## Cs2Rb2V3F10 (No. 139)
r2SCAN+U results
atomic volume: 16.4 Å^3/atom

## Ba2Fe3O6Te (No. 131)
r2SCAN results
remark: the magnetic order is undecided
maximum local magnetic moment: 3.50 Bohr magnetons
magnetisation μ0M: 0.00 T
min(E_non-FM) − EFM: -490 meV per magnetic atom

## Li5Ni2NbO8 (No. 3)
r2SCAN results
atomic volume: 8.8 Å^3/atom

## BaAg2S2 (No. 139)
r2SCAN results
atomic volume: 22.8 Å^3/atom
measured: BaAg2S2 (P-3m1): volume = 23.97 Å³/atom (diffraction)